MoO3 (P4/ncc) by MACE-MPA-0 (machine-learned potential) -> volume 14.6 Å³/atom [measured: MoO3 (Pnma): volume = 12.69 Å³/atom (diffraction)]
NaAsSe2 (R-3m) by PBEsol -> volume 22.6 Å³/atom [measured: NaAsSe2 (Pc): volume = 25.47 Å³/atom (100 K, diffraction)]
TiCoNiAl (Pmmm) by PET-OMat-S (machine-learned potential) -> volume 12.6 Å³/atom
HfTaNi4Si4 (Cmmm) by MACE-MPA-0 (machine-learned potential) -> volume 13.2 Å³/atom
Zn3S2Se (Immm) by PBEsol -> volume 16.6 Å³/atom
Zn4Se3SF4 (P1) by PET-MAD-S 1.6+D3(BJ) (machine-learned potential) -> volume 19.8 Å³/atom
BaSrTi2O6 (BST50) (Fm-3m) by PBEsol -> volume 12.2 Å³/atom
HfSnPtSe6 (R3), pressure: 3 GPa by HSE06+D3(BJ) -> volume 21.8 Å³/atom